Formula & Symmetry & System & Theory & Result & experimental value \\
\hline
LiAlBr4 & Cmmm & - & PBE+D3(BJ) & calculated Eg 2.39 eV & - \\
HfPdGe & P4/nmm & - & vdW-DF-cx & DOS within ~0.2 eV of EF 0.706 states/eV per atom & - \\
Cs₂IBr & Fm3̄m & - & WC & average volume per atom 41.7 Å³/atom & - \\
cubic STO & Pm3̄m & biaxial ε∥ = +3%, (001) plane & HSE06 & calculated Eg 3.12 eV & unstrained SrTiO3 (cubic perovskite, Pm-3m): band gap 3.2 eV \\
Ta3VO10 & Amm2 & - & PBE & ρ_calc 5.315 g/cm³; avg. NN distance rNN 1.838 Å; a-axis length 7.100 Å; b-axis length 7.080 Å; c-axis lattice parameter 9.368 Å; mean V-site bond distance (CN = 5) 1.831 Å & - \\
Zn₂EuAs₂ & P3̄m1 & - & PBE & ρ_calc 6.516 g/cm³; avg. NN distance rNN 2.661 Å; a-axis length 4.252 Å; c-axis lattice parameter 7.039 Å; mean Eu-site bond distance (CN = 6) 3.076 Å & a = 4.209, c = 7.175 Å (trigonal layered, single crystal, single-crystal X-ray diffraction) \\
TiZrSi₂ & Pmmn & cell parameters taken from ZrTiGe₂ & PBE & DOS within ~0.2 eV of EF 0.441 states/eV per atom & - \\
antifluorite sodium selenide & - & - & PET-OMat-S (machine-learned potential) & formation energy from the elements -1.07 eV per atom & formation enthalpy -343 kJ/mol (reaction calorimetry in liquid ammonia) \\
FeCoPtNi & Pmmm & +1% uniaxial strain along [010] & PET-OMat-S (machine-learned potential) & energy difference ΔE with respect to the unstrained lattice 0.533 meV/atom; uniaxial normal stress (compression negative) 1.394 GPa & - \\
Ni₄CoSi₁₀ & Immm & biaxial ε∥ = -2%, (100) plane & GFN1-xTB (tight binding) & average volume per atom 14.4 Å³/atom & - \\
Pb2SbCl & P4/mmm & - & AM05+SOC & DOS within ~0.2 eV of EF 0.286 states/eV per atom & - \\
tungsten disulfide (WS₂) & P6₃/mmc & biaxial ε∥ = +1.5%, (0001) plane & LDA (VWN)+SOC & calculated Eg 0.75 eV & WS2 (layered van der Waals crystal, P63/mmc): band gap 1.4 eV (300 K, ionic liquid-gated ambipolar transistor transfer curves) \\
Ni₃Co₃FeMn & R3̄m & - & MACE-MPA-0 (machine-learned potential) & Hill shear modulus 91.83 GPa; VRH-averaged elastic modulus E 236.6 GPa; second-order elastic constant C11 327.7 GPa; second-order elastic constant C12 122.6 GPa; second-order elastic constant C13 100.1 GPa; second-order elastic constant C33 373.1 GPa & - \\
rock salt tin(II) telluride & Fm3̄m & - & PBEsol & average volume per atom 31.1 Å³/atom & volume 31.11 Å³/atom (diffraction) \\
Sn₄PdAu₃ & P3̄m1 & - & PBEsol & DOS within ~0.2 eV of EF 0.321 states/eV per atom & - \\
Ti₂ZrBa₃O₉ & Pmm2 & at p = 6 GPa & HSE06 & calculated Eg 3.65 eV & - \\